Calculated properties

PBE+U run on CaLa3Co4O12 (Im-3) finished: mass density = 6.37 g/cm3, total density of states (TDOS) at EF = 0.10 per eV per atom
DFT (r2SCAN) run on chromium dioxide (CrO2) (I-42d) finished: formation enthalpy = -1.93 eV/atom; vs measured: CrO2 (P42/mnm): formation enthalpy -585 kJ/mol
DFT (r2SCAN) run on ScCrS3 (R3c) finished: net spin moment = 0.60 Bohr magnetons per atom
DFT (r2SCAN) run on LiCr2F6 (Pc) finished: energy above the convex hull of competing phases = 19 meV per atom
DFT (PBE) run on spinel magnesium indium sulfide finished: net spin moment = 0.00 Bohr magnetons per atom
r2SCAN+rVV10 run on AgHgSI (Pmma) finished: mass density = 6.77 g/cm3, energy above the convex hull of competing phases = -9 meV per atom, cohesive energy = 2.38 eV/atom; vs measured: AgHgSI (high-temperature orthorhombic): density 6.67 g/cm³ (directly measured density)
DFT (PBE) run on Rb2Hg (Fm-3m) finished: net spin moment = 0.00 Bohr magnetons per atom
r2SCAN+rVV10 run on Cr2CH2 (P-3m1) finished: cell volume per atom = 7.4 A^3/atom
DFT (r2SCAN) run on Hf2Pt2In (P42/mnm) finished: mass density = 15.02 g/cm3, energy above the convex hull of competing phases = -26 meV per atom, cohesive energy = 6.33 eV/atom, total density of states (TDOS) at EF = 0.46 per eV per atom
DFT (r2SCAN) run on K4MgTe3O12 (Im-3m) finished: formation enthalpy = -1.57 eV/atom
hybrid DFT (HSE06) run on PrPt2 (Fd-3m) (remark: 4f levels left out) finished: calculated bandgap energy = 0.00 eV
r2SCAN+rVV10 run on Cu5Sn2Te7 (C2) finished: mass density = 6.23 g/cm3, energy above the convex hull of competing phases = -21 meV per atom, cohesive energy = 3.38 eV/atom, total density of states (TDOS) at EF = 0.28 per eV per atom
HSE06 with spin-orbit coupling run on NaLuO2 (I41/amd) finished: Eg^dir − Eg (HSE06+SOC) = 0.00 eV
DFT (r2SCAN) run on SrSiB2N4 (P31c) finished: formation enthalpy = -1.31 eV/atom
r2SCAN+rVV10 run on La3TiAu2Bi3 (P63/mcm) finished: net spin moment = 0.00 Bohr magnetons per atom
r2SCAN+rVV10 run on discandium carbide (Sc2C) (P63mc) finished: formation enthalpy = -0.57 eV/atom
r2SCAN+rVV10 run on sulfur dichloride (SCl2) (P21) finished: cell volume per atom = 25.9 A^3/atom
DFT (r2SCAN) run on Gd4Sb3 (I-43d) finished: bulk modulus B = 67 GPa
DFT (r2SCAN) run on YNiSi2 (Cmcm) finished: cell volume per atom = 16.1 A^3/atom
DFT (r2SCAN) run on dibarium ferrite (Ba2Fe2O5) (Imma) finished: maximum local magnetic moment = 3.82 Bohr magnetons, net magnetization = 0.00 T, energy change from FM to the most stable non-FM ordering = -356 meV per magnetic atom; vs measured: BaFeO2.5 (monoclinic vacancy-ordered perovskite, P21/c): ordered moment 3.8 μB (for Fe, 300 K, neutron powder diffraction)
r2SCAN+rVV10 run on HS2O3Cl3 (P1) finished: mass density = 2.11 g/cm3, energy above the convex hull of competing phases = 233 meV per atom, cohesive energy = 2.95 eV/atom
DFT (r2SCAN) run on Tb2AuCd (P4/mmm) finished: formation enthalpy = -0.67 eV/atom
r2SCAN linear response, Monte Carlo run on LiMnNiSi (F-43m), transition: Curie finished: Curie temperature from linear response = 1337 K
DFT (r2SCAN) run on KLa2CuS6 (C2/c) finished: calculated bandgap energy = 1.54 eV; vs measured: band gap 2.4 eV (powder, 295 K, diffuse reflectance)
DFT (r2SCAN) run on Ca3Al (Fm-3m) finished: formation enthalpy = -0.05 eV/atom
DFT (r2SCAN) run on KNb6Se8 (P-3) finished: formation enthalpy = -1.09 eV/atom
r2SCAN+rVV10 run on Ra7O4I6 (C2/m) finished: calculated bandgap energy = 1.97 eV
DFT (r2SCAN) run on Li9Np2N8 (I4/mmm) finished: mass density = 4.70 g/cm3, energy above the convex hull of competing phases = 81 meV per atom, cohesive energy = 3.98 eV/atom, total density of states (TDOS) at EF = 0.21 per eV per atom
DFT (r2SCAN) run on SrFeO3 (R-3m) finished: formation enthalpy = -2.25 eV/atom
DFT (PBE) run on LiZr2Si2 (P4/mbm) finished: cell volume per atom = 17.6 A^3/atom
DFT (PBE) run on Ag2ZnSiO4 (Pc) finished: calculated bandgap energy = 0.60 eV
DFT (r2SCAN) run on Ba3Cd2As4 (C2/m) finished: net spin moment = 0.00 Bohr magnetons per atom